Computed values

| Crystal | Space group | Method | Longitudinal sound speed in the polycrystalline material [km s⁻¹] | Polycrystalline transverse sound velocity [km s⁻¹] | Debye characteristic temperature from elastic data [K] | lab value |
|---|---|---|---|---|---|---|
| zinc-blende gallium antimonide | F-43m | GGA-PBEsol | 3.949 | 2.224 | 238.8 | longitudinal speed of sound 4.26 km/s (298 K), transverse speed of sound 2.52 km/s, Debye temperature 269 K (cubic, 300 K) |
| aluminum indium gallium antimonide AlInGa2Sb4 | Pm | MACE-MPA-0 (machine-learned potential) | 3.927 | 2.134 | 225.0 | - |
| zinc-blende mercury selenide | F-43m | SevenNet-l3i5 (machine-learned potential) | 2.824 | 1.291 | 138.1 | Debye temperature 151 K (from elastic constants, 10 MHz pulse-echo elastic constants) |
| cubic indium nitride | - | PET-MAD-S 1.6 (machine-learned potential) | 5.521 | 2.779 | 371.4 | InN (P63mc): Debye temperature 660 K (298 K) |